DFT results

HSEsol gives Pt3Cd2Cu [P-3m1, #164] a calculated band gap of 0.00 eV. DFT-HSE06 predicts that Na2LiTlI4 [Cmmm] (+1% biaxial strain in the (010) plane) has a calculated band gap of 3.60 eV. HISS gives Y4Hg3Zn [P4/mmm, #123] (P = 8 GPa) (remark: without LO-TO splitting) a highest zone-center phonon frequency of 189 cm-1. r2SCAN+SOC gives VTaC2 [R-3m] a volume of 10.1 Å³/atom. DFT (LDA) predicts that Ba2NiCd [R3m, #160] has a formation energy of -0.10 eV/atom. MACE-MPA-0 (machine-learned potential) gives HfPtPdCu [I-4m2, #119] (remark: without LO-TO splitting) a highest zone-center phonon frequency of 166 cm-1. DFT-PBEsol gives Ti3Ru3C2N4 [P3m1, #156] a lowest optical phonon at the zone centre (negative if imaginary) of -57.16 cm⁻¹. DFT-HSE06 predicts that BaLa2Cd [P4mm, #99] has a calculated band gap of 0.00 eV. BLYP gives cubic KTaO3 a volume of 13.4 Å³/atom. In the lab, it shows a volume of 12.69 Å³/atom (298 K, diffraction). PET-OMAD-S+D3(BJ) (machine-learned potential) gives LiLaNBr [R3m, #160] a formation energy of -1.45 eV/atom. r2SCAN+rVV10 predicts that PbB2ZrS3O3 [P1, #1] has a volume of 16.8 Å³/atom. MS0 gives beta-MoSi2 a formation energy of -0.27 eV/atom. Experimentally, MoSi2 (I4/mmm) has a formation enthalpy of -131.9 kJ/mol (298 K). DFT-r2SCAN predicts that Nb5Ni [Cmmm, #65] (remark: without LO-TO splitting) has a highest zone-center phonon frequency of 249 cm-1. r2SCAN+D3(BJ)-ATM+SOC predicts that Cd2Hg3Te5 [R3m, #160] has a formation energy of -0.34 eV/atom. PBEsol+SOC gives CaVO3 [Cmcm] a largest spin moment on one atom of 0.989 μB and a largest orbital moment on one atom, in size of 0.023 μB. MN15-L gives Zn7P [Fm-3m, #225] (cell parameters taken from Cu7P) a calculated band gap of 0.00 eV. evGW@r2SCAN predicts that AlB2N3 [Imm2, #44] has a calculated band gap of 4.86 eV. optB86b-vdW predicts that Nb3CN2 [Amm2, #38] has a density of states within about 0.2 eV of the Fermi level of 0.258 states/eV per atom. DFT-PBEsol predicts that V6PdSb [Pm-3] has a volume of 14.0 Å³/atom. HSE06+D3(BJ) predicts that YCdNS [R-3m] (on the lattice of YZnNS) has a calculated band gap of 1.27 eV. DFT-r2SCAN gives α-ZnP2 (under +4.5% shear between [001] and [100]) a mean distance to the nearest neighbour of 2.231 Å, a shortest distance from P to its first shell of neighbours of 2.168 Å and a longest distance from P to its first shell of neighbours of 2.408 Å. HSE03 gives SrCd2O3 [Immm, #71] a calculated band gap of 1.09 eV. MS-B86bl predicts that Ni2CuIn [I4/mmm] has a volume of 12.9 Å³/atom. r2SCAN+D4 gives Li2AlInSe4 [I-4, #82] a volume of 24.4 Å³/atom.